First-principles data

planar-constrained layered hexagonal phase of AlN with 4.17% of the cations replaced by Ti and 4.17% of the anions by C, 0 GPa, Al₄₆Ti₂C₂N₄₆ quasirandom supercell, single configuration; PBEsol (remark: not checked against measurements); lattice parameter a 3.313 Å; c lattice parameter 4.162 Å
rock-salt Al₀.₆₇Sc₀.₃₃N co-doped with 8.33 at.% Mg and 8.33 at.% Hf (cation basis), 0 GPa, Al₂₄Sc₁₆Hf₄Mg₄N₄₈ quasirandom supercell, single configuration; r2SCAN (remark: not checked against measurements); lattice parameter a 4.291 Å
Ca and Ge co-doped wurtzite AlN (12.5% and 12.5% of cation sites, respectively), 0 GPa, Al₃₆Ca₆Ge₆N₄₈ quasirandom supercell, single configuration; r2SCAN (remark: not checked against measurements); lattice parameter a 3.194 Å; c lattice parameter 5.099 Å
Ruddlesden-Popper-type Ba₃Ti₂O₇, (001) film at 0% biaxial strain, space group Fmm2, the ideal Ruddlesden-Popper cell's axes a ≤ b; r2SCAN+rVV10 (remark: not checked against measurements); lattice parameter a 4.010 Å; lattice parameter b 4.010 Å; unit cell parameter c 21.197 Å; volume per formula unit 170.44 Å^3; average bond angle at anions shared by neighboring octahedra 175.1 deg
polar orthorhombic Hf₀.₅Zr₀.₅O₂ (space group 29) with a cation-site Ce fraction of 6.25%, 0 GPa, Hf₁₅Zr₁₅Ce₂O₆₄ quasirandom supercell, single configuration; r2SCAN+rVV10; lattice parameter a 5.270 Å; lattice constant b 5.067 Å; c lattice parameter 5.091 Å
polar orthorhombic (space group No. 29) HfO₂ co-substituted with La (12.5% of cation sites) and Ti (6.25% of cation sites) plus compensating O-site vacancies (3.12% of O sites), 0 GPa, Hf₂₆La₄Ti₂O₆₂ quasirandom supercell, single configuration; HSE06 (remark: not checked against measurements; the polar phase is strongly distorted); lattice parameter a 5.309 Å; lattice constant b 5.123 Å; c lattice parameter 5.127 Å
β′-CuZn; RPBE; lattice parameter a 3.001 Å [expt.: a = 2.95 Å (β' (β-brass), CsCl type, 298 K)]
wurtzite GaN with Li on 12.5% of the cation sites and Si on 25% of the cation sites, stress-free, one quasi-random Ga30Si12Li6N48 cell; LDA (remark: not checked against measurements); lattice parameter a 3.093 Å; c lattice parameter 5.035 Å
La/Al co-doped CaTiO₃ perovskite (6 La replacing Ca and 6 Al replacing Ti per 8 f.u.), one quasi-random cell, stress-free, space group Amm2, pseudocubic axes a ≤ b ≤ c; r2SCAN+rVV10 (remark: not checked against measurements); lattice parameter a 3.787 Å; lattice parameter b 3.800 Å; unit cell parameter c 3.800 Å; volume per formula unit 54.68 Å^3; average bond angle at anions shared by neighboring octahedra 167.0 deg; largest cell-angle deviation Δθ_max from 90° 0.1 deg
4-formula-unit SrTiO₃ perovskite supercell with 1 Ba substituted for Sr, (110)-oriented Pm film, misfit strain um = 0%, pseudocubic lattice vectors ordered a ≤ b; LDA (remark: not checked against measurements; for one orientation of the dopants; its symmetry isn't settled); lattice parameter a 3.880 Å; lattice parameter b 3.880 Å; unit cell parameter c 3.879 Å; volume per formula unit 58.40 Å^3; average bond angle at anions shared by neighboring octahedra 176.7 deg
TiPdGe in Pnma, no. 62, lattice parameters b < a < c; r2SCAN; lattice parameter a 6.393 Å; lattice parameter b 3.845 Å; unit-cell parameter c 7.550 Å [expt.: a = 6.371, b = 3.857, c = 7.537 Å (X-ray diffraction, on the paper's own axes)]
rock-salt AlN co-doped with 33.3 at.% Mg and 16.7 at.% Ta (cation basis), 0 GPa, Al₂₄Mg₁₆Ta₈N₄₈ quasirandom supercell, single configuration; PBEsol (remark: not checked against measurements); lattice parameter a 4.218 Å
Lu3NiGa5 in P-62m; r2SCAN; lattice parameter a 6.723 Å; unit-cell parameter c 4.124 Å
180° domain wall on (010) in polar orthorhombic (Pca21) Zr₀.₈₂₁Ti₀.₁₇₉O₂, tetragonal pattern flipped at the wall, polar layers unshifted, local structure as in the Pbca phase, one random solid-solution snapshot, N = 168 sites; r2SCAN+rVV10; unit-cell edge a of a single domain 5.276 Å; lattice constant b (of a single domain) 5.003 Å; cell length c (monodomain) 5.040 Å
zinc blende AlN with Mg on 4.17% of the cation sites and V on 2.08% of the cation sites, stress-free, one quasi-random Al45Mg2VN48 cell; r2SCAN+rVV10 (remark: not checked against measurements); lattice parameter a 4.381 Å
polar orthorhombic ZrO₂ (space group 29) with cation-site Ba at 3.12% and compensating O vacancies on 1.56% of the O sublattice, (111) film, -3% biaxial strain, one Zr₃₁BaO₆₃ SQS; PBEsol (remark: not checked against measurements); lattice parameter a 5.208 Å; lattice constant b 5.002 Å; c lattice parameter 5.044 Å
wurtzite AlN with Gd on 8.33% of the cation sites, (0001) film at +1% biaxial strain, one quasi-random Al44Gd4N48 cell; PBEsol (remark: not checked against measurements); lattice parameter a 3.208 Å; c lattice parameter 5.001 Å
periodic (110) heterostructure of alternating B1-phase SrO and BaO layers, 2 and 1 cation planes in turn, stress-free, space group Immm, pseudocubic axes a ≤ b; LDA (remark: not checked against measurements); lattice parameter a 5.194 Å; lattice parameter b 5.194 Å; unit cell parameter c 5.206 Å; volume per formula unit 35.11 Å^3; largest cell-angle deviation Δθ_max from 90° 0.5 deg
zb-AlN supercell with Zn substituted at 12.5% of the cation positions and 4.17% of the N positions emptied to compensate, 0 GPa, Al₄₂Zn₆N₄₆ quasirandom supercell, single configuration; r2SCAN+rVV10 (remark: not checked against measurements); lattice parameter a 4.406 Å
layered hexagonal Al₀.₆₇Sc₀.₃₃N alloyed with Y (2.08% of the cation sublattice), flat layers imposed, 0 GPa, Al₃₁Sc₁₆YN₄₈ quasirandom supercell, single configuration; LDA (remark: not checked against measurements); lattice parameter a 3.424 Å; c lattice parameter 4.243 Å
polar orthorhombic (space group No. 29) ZrO₂ co-substituted with Ga (3.12% of cation sites) and Sc (3.12% of cation sites) plus compensating O-site vacancies (1.56% of O sites), 0 GPa, Zr₃₀GaScO₆₃ quasirandom supercell, single configuration; PBEsol (remark: not checked against measurements); lattice parameter a 5.243 Å; lattice constant b 5.045 Å; c lattice parameter 5.072 Å
polar orthorhombic (Pca21) HfO2 with Gd on 6.25% of the cation sites and compensating vacancies on 1.56% of the O sites, (111) film at +3% biaxial strain, one quasi-random Hf30Gd2O63 cell; r2SCAN (remark: not checked against measurements); lattice parameter a 5.338 Å; lattice constant b 5.124 Å; c lattice parameter 5.133 Å
wurtzite AlN with In on 8.33% of the cation sites, stress-free, one quasi-random Al44In4N48 cell; PBEsol (remark: not checked against measurements); lattice parameter a 3.146 Å; c lattice parameter 5.048 Å
wz-GaN with a cation-site In concentration of 16.7%, (0001) film, +1% biaxial strain, one Ga₄₀In₈N₄₈ SQS; r2SCAN (remark: not checked against measurements); lattice parameter a 3.276 Å; c lattice parameter 5.243 Å
polar orthorhombic (Pca21) ZrO₂ with Y on 6.25% of the cation sites and Ta on 6.25% of the cation sites, (001) film, 0% biaxial strain, one Zr₂₈Y₂Ta₂O₆₄ SQS; LDA (remark: not checked against measurements); lattice parameter a 5.216 Å; lattice constant b 5.024 Å; c lattice parameter 5.039 Å
zinc blende Al₀.₈₃Sc₀.₁₇N doped with 8.33% Y on the cation sites, 0 GPa, Al₃₆Sc₈Y₄N₄₈ quasirandom supercell, single configuration; r2SCAN (remark: not checked against measurements); lattice parameter a 4.526 Å
Hf₀.₅Zr₀.₅O₂ in space group Pca2₁ (No. 29), (011) film, +1% biaxial strain, one Hf₁₆Zr₁₆O₆₄ SQS; r2SCAN (remark: not checked against measurements); lattice parameter a 5.319 Å; lattice constant b 5.053 Å; c lattice parameter 5.087 Å
rock salt AlN with Sc on 50% of the cation sites, stress-free, one quasi-random Al24Sc24N48 cell; r2SCAN+rVV10; lattice parameter a 4.291 Å
Ca-Zr co-doped h-BN-like AlN (4.17% Ca, 4.17% Zr of cation sites), constrained to be planar, 0 GPa, Al₄₄Ca₂Zr₂N₄₈ quasirandom supercell, single configuration; r2SCAN+rVV10 (remark: not checked against measurements); lattice parameter a 3.339 Å; c lattice parameter 4.208 Å
Sn-substituted anatase TiO₂ (1 Sn on Ti sites per 8 formula units), pseudomorphic (001) layer, biaxial strain ε∥ = -2%, P4̄2m, indexed on the ideal anatase cell with b ≥ a; PBEsol (remark: not checked against measurements); lattice parameter a 3.711 Å; lattice parameter b 3.711 Å; unit cell parameter c 10.056 Å; volume per formula unit 34.63 Å^3
polar orthorhombic ZrO₂ (space group 29) with a cation-site Ce fraction of 6.25%, 0 GPa, Zr₃₀Ce₂O₆₄ quasirandom supercell, single configuration; PBEsol; lattice parameter a 5.274 Å; lattice constant b 5.077 Å; c lattice parameter 5.098 Å
polar orthorhombic (Pca21) HfO2 with Pb on 6.25% of the cation sites and compensating vacancies on 3.12% of the O sites, stress-free, one quasi-random Hf30Pb2O62 cell; r2SCAN (remark: not checked against measurements); lattice parameter a 5.280 Å; lattice constant b 5.023 Å; c lattice parameter 5.097 Å